Cs2CrCl5·4H2O (C2/c): calculated and measured properties

### Volume
| source | value | notes |
|---|---|---|
| r2SCAN+U | 18.18 Å³/atom | calculated |
| measured | 18.03 Å³/atom | diffraction |